ReTl3O5 in I4mm, No. 107 / r2SCAN, averaged at 300 K / ⟨m_h*⟩: 1.37 m_e
h-BN / optB86b-vdW / heat of formation: -1.35 eV atom⁻¹; vs measured: formation enthalpy -254 kJ/mol, or -1.32 eV/atom (hexagonal (graphite-like))
CaAs2 in I4/mmm, No. 139 / r2SCAN+rVV10 / crystal density: 4.40 g/cm^3 / atomization energy per atom: 3.54 eV atom⁻¹ / total density of states (TDOS) at E_F: 0.309 per eV per atom
BiTeI in Pnma, No. 62 / r2SCAN+rVV10 / heat of formation: -0.38 eV atom⁻¹; vs measured: BiTeI (P3m1): formation enthalpy -82.58 kJ/mol, or -0.2853 eV/atom (298 K, EMF data of Aliev and Babanly 2008)
perovskite CaRbH3 / r2SCAN+rVV10 / mean atomic volume: 18.1 Å³/atom; vs measured: volume 18.80 Å³/atom (diffraction)
Tl3Ca in Pm-3m, No. 221 / DFT (r2SCAN) / crystal density: 9.66 g/cm^3 / E_compound − E_competing phases: -7 meV atom⁻¹ / atomization energy per atom: 2.37 eV atom⁻¹ / total density of states (TDOS) at E_F: 0.48 per eV per atom
SrPo6Te2 in P4/nmm, No. 129 / r2SCAN, from the optical spectrum / plasma frequency of the Drude term: 7.32 eV
NH4Na2I3 in Cm, No. 8 / r2SCAN+rVV10 / crystal density: 3.29 g/cm^3 / E_compound − E_competing phases: 24 meV atom⁻¹ / atomization energy per atom: 2.94 eV atom⁻¹